* BaLaFeO4 in I4mm: HSE06 average volume per atom 14.6 Å³/atom
* monoclinic KAgCu₂Te₂ in C2/m: r²SCAN+rVV10 net magnetic moment μ 0.00 μ_B/atom
* orthorhombic CuSiAsSe in Pmn2₁: r2SCAN density ρ 4.94 g/cc, energy relative to the most stable decomposition products -6 meV atom⁻¹, cohesion energy 3.74 eV per atom
* trigonal Na₇SnAs in P3m1: PBE average volume per atom 26.6 Å³/atom
* tetragonal MnFeI₂F₂ in I4₁22: r²SCAN+U average volume per atom 22.8 Å³/atom
* rhombohedral NiTi₃S₆ in R-3: r2SCAN net magnetic moment μ 0.03 μ_B/atom
* orthorhombic ScTaNi₂Si₂ in Pmn2₁: r2SCAN heat of formation -0.79 eV per atom
* cubic ScAgSn in F-43m, spin-unpolarized: r2SCAN B_0 85 GPa
* BaB2O4 in Pbcn: r²SCAN+rVV10 average volume per atom 13.8 Å³/atom; vs measured: BaB2O4 (R3c): volume 13.85 Å³/atom (173 K, diffraction)
* hexagonal Sc₂CrNbN₄ in P6₃/mmc: r2SCAN density ρ 5.81 g/cc, energy relative to the most stable decomposition products -11 meV atom⁻¹, cohesion energy 6.35 eV per atom, DOS at E_F 0.01 per eV per atom
* monoclinic AcSnN in C2/m: r²SCAN+rVV10 average volume per atom 25.4 Å³/atom
* orthorhombic PbMn₂ZrO₆ in Pmc2₁: r²SCAN+rVV10 heat of formation -2.39 eV per atom
* AgCa2SbSe4 in Cmmm: HSE06 theoretical direct band gap 1.74 eV
* tetragonal Y₂ZnSb₄ in I-4m2: r2SCAN net magnetic moment μ 0.00 μ_B/atom
* Sc3AlN in Pm-3m: r2SCAN density ρ 3.42 g/cc, energy relative to the most stable decomposition products -81 meV atom⁻¹, cohesion energy 5.29 eV per atom, DOS at E_F 0.48 per eV per atom
* orthorhombic ordered Cs₀.₅Li₀.₅F in Pnma: r2SCAN net magnetic moment μ 0.00 μ_B/atom